{"compound": "AgI2O6", "space_group": "P21/c", "method": "HSE06+D3", "maximum local magnetic moment [μB]": 0.51, "magnetisation μ0M [T]": 0.00}
{"compound": "Mg6Pd", "space_group": "Cmcm", "method": "DFT-PBE", "mean atomic volume [A^3/atom]": 21.1}
{"compound": "CoHf3Te6", "space_group": "R-3", "method": "DFT-r2SCAN", "mean atomic volume [A^3/atom]": 27.1}
{"compound": "Co2Fe3Ni9P7", "space_group": "P-6", "method": "DFT-PBEsol", "maximum local magnetic moment [μB]": 1.15, "magnetisation μ0M [T]": 0.13, "modulus of the electron spin polarization P(EF) [%]": 27}
{"compound": "Sr5Mn5O13", "space_group": "P4/m", "method": "r2SCAN+U", "density [g/cm³]": 5.38}
{"compound": "B2 ReTi", "experimental value": "volume = 15.16 Å³/atom (diffraction)", "method": "DFT-r2SCAN", "mean atomic volume [A^3/atom]": 14.9}
{"compound": "Sr2Pd3Si", "space_group": "R-3m", "method": "DFT-r2SCAN", "mean atomic volume [A^3/atom]": 19.9}
{"compound": "lead(II) fluoride", "space_group": "P-62c", "method": "DFT-PBEsol", "magnetic moment per atom [μ_B/atom]": 0.00}
{"compound": "CuNbRe2S4", "space_group": "P-1", "method": "DFT-PBE", "magnetic moment per atom [μ_B/atom]": 0.00}
{"compound": "B12Bi", "space_group": "R-3m", "system": "nonmagnetic calculation", "method": "r2SCAN+rVV10", "calculated band gap [eV]": 1.05}
{"compound": "lutetium tantalate", "space_group": "P21", "method": "DFT-r2SCAN", "mh* along the heaviest direction [m0]": 4.46, "DOS effective mass md* for holes [m0]": 4.30, "separation ΔE between the top valence band and the next lower band at the hole band edge [eV]": 0.39, "minimum energy spacing between the highest and second-highest valence bands near the band edge [eV]": 0.14}
{"compound": "NaLiMg2Bi2", "space_group": "P-3m1", "method": "DFT-r2SCAN", "mean atomic volume [A^3/atom]": 26.5}
{"compound": "C16 Zr2Ni", "space_group": "I4/mcm", "experimental value": "density = 7.234 g/cm³ (single crystal, 293 K)", "method": "DFT-r2SCAN", "density [g/cm³]": 7.29, "formation energy ΔEcp relative to the most competing phases [meV/atom]": -1, "crystal binding energy relative to isolated atoms [eV/atom]": 5.65, "N(EF) [per eV per atom]": 0.94}
{"compound": "natrochalcite Cu2H3NaO10S2", "method": "DFT-r2SCAN", "enthalpy of formation [eV/atom]": -1.33}
{"compound": "AgAs2O6", "space_group": "C2/m", "system": "double counting: following, kelvin: 600", "method": "PBEsol+DMFT at 600 K with no U on the anions", "percentage of magnetic-ion-derived states at the poorer edge of the DMFT gap Eg, reported as 0 if Eg is zero or set by a wide band [%]": 0.0}
{"compound": "Li3Sc3Ni2Ge3", "space_group": "P3m1", "method": "DFT-PBE", "magnetic moment per atom [μ_B/atom]": 0.00}
{"compound": "chromous chloride", "space_group": "Pnnm", "experimental value": "density = 2.93 g/cm³", "method": "r2SCAN+U+rVV10", "density [g/cm³]": 3.03, "formation energy ΔEcp relative to the most competing phases [meV/atom]": -78}
{"compound": "CuF4Fe2O2", "space_group": "P21/c", "method": "DFT-r2SCAN", "E(lowest non-altermagnetic order) − E(lowest altermagnetic order) [meV per magnetic atom]": 8.1, "average altermagnetic (AM) splitting of opposite-spin bands [eV]": 0.079, "largest altermagnetic splitting between spin-up and spin-down bands [eV]": 0.31}
{"compound": "BCu4Sc", "space_group": "R3m", "method": "DFT-r2SCAN", "B0 [GPa]": 159}
{"compound": "CrI6Mn2", "space_group": "Pnnm", "method": "r2SCAN+U+rVV10", "largest altermagnetic splitting between spin-up and spin-down bands [eV]": 0.37, "average altermagnetic (AM) splitting of opposite-spin bands [eV]": 0.050, "E(lowest non-altermagnetic order) − E(lowest altermagnetic order) [meV per magnetic atom]": 5.0}
{"compound": "NNaSn", "space_group": "P63mc", "method": "r2SCANh", "magnetic moment per atom [μ_B/atom]": 0.00}
{"compound": "NaCrF3", "space_group": "P-1", "method": "DFT-PBE", "mean atomic volume [A^3/atom]": 13.6}
{"compound": "GeO4Ru", "space_group": "I41md", "method": "DFT-HSE06", "enthalpy of formation [eV/atom]": -1.40}
{"compound": "B2RuV2", "space_group": "Cmmm", "method": "DFT-r2SCAN", "density [g/cm³]": 7.52, "formation energy ΔEcp relative to the most competing phases [meV/atom]": 12, "crystal binding energy relative to isolated atoms [eV/atom]": 6.33, "N(EF) [per eV per atom]": 0.61}
{"compound": "B8Ta3", "space_group": "P6/mmm", "method": "DFT-PBE", "mean atomic volume [A^3/atom]": 9.7}
{"compound": "Br7SV3", "space_group": "P3m1", "method": "r2SCAN+U+rVV10", "calculated direct gap Eg^dir [eV]": 0.99}
{"compound": "Fe2O4Sr", "space_group": "P6322", "method": "r2SCAN+U", "maximum local magnetic moment [μB]": 3.60, "magnetisation μ0M [T]": 0.00, "min(E_non-FM) − EFM [meV per magnetic atom]": -369.6}
{"compound": "Ta5V16Zr3", "space_group": "P3m1", "system": "nonmagnetic calculation", "method": "DFT-r2SCAN", "density [g/cm³]": 8.92, "crystal binding energy relative to isolated atoms [eV/atom]": 5.54, "N(EF) [per eV per atom]": 1.078}
{"compound": "Na(HF)2F·H2O", "space_group": "P-1", "method": "r2SCAN+rVV10", "density [g/cm³]": 2.03, "formation energy ΔEcp relative to the most competing phases [meV/atom]": 23, "crystal binding energy relative to isolated atoms [eV/atom]": 3.58}
{"compound": "L21 AlCu2Zr", "method": "DFT-r2SCAN", "B0 [GPa]": 141}
{"compound": "CdNa2Se2", "space_group": "P212121", "method": "r2SCAN+rVV10", "density [g/cm³]": 4.08, "formation energy ΔEcp relative to the most competing phases [meV/atom]": 25, "crystal binding energy relative to isolated atoms [eV/atom]": 2.85}
{"compound": "AsB2BiO6", "space_group": "C2", "method": "DFT-HSE06", "calculated direct gap Eg^dir [eV]": 4.57, "calculated fundamental gap including spin–orbit effects [eV]": 3.79, "density [g/cm³]": 4.95, "formation energy ΔEcp relative to the most competing phases [meV/atom]": 56}